Computed values

Compound, Symmetry, Case, Theory, Remark, Result, experiment
Mn5C2, C2/c, -, GGA-PBEsol, -, volume per atom 9 A^3/atom, "volume = 9.66 Å³/atom (298 K, diffraction)"
Mg3GaP, Pm-3m, -, PET-MAD-S 1.6 (machine-learned potential), -, Hill-averaged shear modulus G_H 20.22 GPa; E_VRH 52.82 GPa; C11 96.70 GPa; C12 19.65 GPa; C44 12.74 GPa; ν_VRH 0.306, -
CsCl-type AuCs, -, +1% [110] uniaxial strain, GGA-PBE, without LO-TO splitting, highest optical phonon frequency at Γ 48 1/cm, -
Ge5Si7, #8, "under biaxial strain of +1% in the (001) plane, other dimensions fixed", GFN1-xTB (tight binding), -, hole effective mass (harmonic mean over directions) 0.235 m_0, -
Zn3HgS4, #156, under +2.25% shear between [1-100] and [11-20], HSE06@PBE, -, calculated direct band gap 1.695 eV, -
layered NiLiO2, #166, under biaxial strain of +0.75% in the (0001) plane, GGA-PBE, -, volume per atom 9 A^3/atom, -
CuBaSF, #129, -, DFT-LDA, -, static k value 13, -
Ga5AlAs6, P3m1, -, PET-OMat-S (machine-learned potential), -, "C44 34.84 GPa; ν_VRH 0.235; empirical-model Hv 5.876 GPa; speed of sound (longitudinal, polycrystalline) 4.835 km s⁻¹; shear sound speed (polycrystalline) 2.846 km s⁻¹; θ_D from the mean sound velocity 326.6 K", -